Crystal  Symmetry  System  observed  Method  Result
Mg2Hg2ZnTe5  I-4m2, #119  -  -  r2SCAN  average electron effective mass 0.10 m_0
SrPdCl6  R-3m  -  -  PBEsol  heat of formation -1.21 eV per atom
LaBi4ScO9  Cm, #8  -  -  PBEsol  heat of formation -1.96 eV per atom
Mn3Ge  Pm-3m, #221  +3% axial strain in the [001] direction  unstrained Mn3Ge (D0_19, P63/mmc): ordered moment 2.4 μB (for Mn, 77 K, composition Mn3.4Ge)  LDA  DOS near E_F (about ±0.2 eV) 1.181 states/eV per atom; average Fermi velocity 1.875 10⁵ m/s; spin polarization near the Fermi level 63.57 %; maximum site-projected spin moment 1.564 μ_B
Fe4CoNi3  P4/mmm  -  -  AM05  DOS near E_F (about ±0.2 eV) 0.863 states/eV per atom; spin polarization near the Fermi level -38.92 %; maximum site-projected spin moment 2.558 μ_B
TaNbPdSe6  Cm, #8  at the lattice parameters of TaNbPdS6  -  HSE06  DOS near E_F (about ±0.2 eV) 0.121 states/eV per atom
HoCo3B2  P6/mmm, #191  -  saturation moment per atom 1.627 μB (magnetization at 4.2 K up to 7 T)  PBEsol  net magnetic moment μ 0.68 Bohr magnetons per atom
SrCaAu2Ga2  P-3m1, #164  under uniaxial strain of -3% in the [0001] direction, other dimensions fixed  -  HSE06  calculated E_g 0.00 eV
C4H10N2O4  P212121, #19  -1% (001) biaxial strain  -  r²SCAN+D3(BJ)-ATM  average electron effective mass 3.21 m_0
CoPd2  Immm, #71  +1.5% (001) biaxial strain  -  PBEsol  local orbital moment on the most magnetic species 0.104 μ_B; energy relative to the unstrained structure 6.075 meV atom⁻¹; average in-plane stress (σ_xx + σ_yy)/2 (tensile > 0) 4.812 GPa
Fe5Co2Ni  I4/mmm, #139  under biaxial strain of +2% in the (001) plane, other dimensions fixed  -  EAM (force field)  energy relative to the unstrained structure 10.08 meV atom⁻¹; average in-plane stress (σ_xx + σ_yy)/2 (tensile > 0) 6.803 GPa
CuAgCdGeSe2Te2  P1  -  -  HSE06  calculated E_g^dir 0.686 eV
C16H4F6P2Te2  P-1, #2  -  -  SCAN0  calculated E_g 2.49 eV
Fe2CoCuB4  Imm2, #44  -1.6% axial strain in the [100] direction  -  MACE-MPA-0 (machine-learned potential)  atomic volume 7.8 Å³/atom
Ga2InPAs2  P3m1, #156  +3% (0001) biaxial strain  -  PBEsol  energy relative to the unstrained structure 17.68 meV atom⁻¹; average in-plane stress (σ_xx + σ_yy)/2 (tensile > 0) 3.881 GPa
Cr2PdTe6  P-31m, #162  pressure: 2 GPa  -  OFR2  DOS near E_F (about ±0.2 eV) 0.401 states/eV per atom; spin polarization near the Fermi level 31.40 %; maximum site-projected spin moment 2.814 μ_B